DFT results

Calculations on rhombohedral MgMn2SnO6 [R3, rhombohedral] with MACE-MPA-0 (machine-learned potential) yield a shear modulus (VRH average) of 59.44 GPa, an E_Hill of 157.7 GPa, a C11 of 257.9 GPa, a C12 of 126.8 GPa, a C13 of 99.11 GPa and a C33 of 212.9 GPa.
Calculations on monoclinic In3Al2Sb3P2 [C2/m, monoclinic] with PET-MAD-S 1.6 (machine-learned potential) yield a shear modulus (VRH average) of 24.24 GPa, an E_Hill of 64.43 GPa, a Poisson's ratio (Hill) of 0.329, a polycrystalline longitudinal elastic wave velocity v_l of 4.005 km s⁻¹, an isotropic aggregate V_S of 2.022 km s⁻¹ and an elastic Debye temperature θ_D of 236.9 K.
Calculations on trigonal Rb2PuCl6 [P-3m1, trigonal] with PBEsol yield a shear modulus (VRH average) of 4.46 GPa, an E_Hill of 12.07 GPa, a C11 of 28.17 GPa, a C12 of 10.31 GPa, a C13 of 7.06 GPa and a C33 of 20.49 GPa.
With PBEsol, we obtain for ZnIn2GeAs4 [I-42m] (on the lattice of ZnIn2SnAs4) a shear modulus (VRH average) of 29.76 GPa, an E_Hill of 73.75 GPa, a C11 of 73.92 GPa, a C12 of 32.83 GPa, a C13 of 33.57 GPa and a C33 of 76.35 GPa.
Calculations on tetragonal Ni3Cd [I4/mmm, tetragonal] (on the lattice of Ni3Ga) with PET-OMat-S (machine-learned potential) yield a shear modulus (VRH average) of 74.65 GPa, an E_Hill of 205.4 GPa, a C11 of 332.6 GPa, a C12 of 222.0 GPa, a C13 of 262.3 GPa and a C33 of 324.7 GPa.
Calculations on trigonal Hg3STe2 [P3m1, trigonal] with GAM yield a shear modulus (VRH average) of 9.47 GPa, an E_Hill of 25.66 GPa, a C11 of 40.61 GPa, a C12 of 27.46 GPa, a C13 of 18.16 GPa and a C33 of 56.96 GPa.
With rev-vdW-DF2, we obtain for tetragonal PbSe [I4/mmm, tetragonal] a shear modulus (VRH average) of 28.37 GPa, an E_Hill of 71.59 GPa and a Poisson's ratio (Hill) of 0.262. In the lab, PbSe (Fm-3m) shows a Young's modulus of 65.2 GPa (300 K, from measured sound speeds, ultrasonic pulse-echo) and a Poisson's ratio of 0.291 (isotropic average of measured elastic constants). In the lab, PbSe (rock salt, Fm-3m) shows a shear modulus of 25.3 GPa (ultrasonic sound velocity).
Calculations on tetragonal Na2MgH4 [I4/mmm, tetragonal] with r2SCAN yield a shear modulus (VRH average) of 25.73 GPa, an E_Hill of 61.10 GPa, a C12 of 13.01 GPa, a C13 of 18.66 GPa and a C33 of 62.09 GPa.
With PET-OMAD-S (machine-learned potential), we obtain for Ga7N3As3Sb [Imm2] a shear modulus (VRH average) of 38.74 GPa, an E_Hill of 102.0 GPa, a Poisson's ratio (Hill) of 0.316, a polycrystalline longitudinal elastic wave velocity v_l of 4.964 km s⁻¹, an isotropic aggregate V_S of 2.573 km s⁻¹ and an elastic Debye temperature θ_D of 328.6 K.
Calculations on BeHg6Te7 [R3] with r2SCAN yield a shear modulus (VRH average) of 15.49 GPa, an E_Hill of 41.33 GPa, a C11 of 66.27 GPa, a C12 of 31.10 GPa, a C13 of 27.05 GPa and a C33 of 71.41 GPa.
Calculations on wurtzite GaSb with PET-MAD-S 1.6 (machine-learned potential) yield a shear modulus (VRH average) of 31.39 GPa, an E_Hill of 77.68 GPa, a C11 of 94.89 GPa, a C12 of 32.47 GPa, a C13 of 19.34 GPa and a C33 of 111.6 GPa. Experiment gives GaSb (F-43m) a Young's modulus of 85 GPa (polycrystal, 298 K). Experiment gives GaSb (phase not stated) a shear modulus of 34.2 GPa (isotropic average).
With PET-OMat-S (machine-learned potential), we obtain for tetragonal ZrCrW [P-4m2, tetragonal] a shear modulus (VRH average) of 71.05 GPa, an E_Hill of 188.4 GPa, a C11 of 289.2 GPa, a C12 of 118.2 GPa, a C13 of 138.9 GPa and a C33 of 253.5 GPa.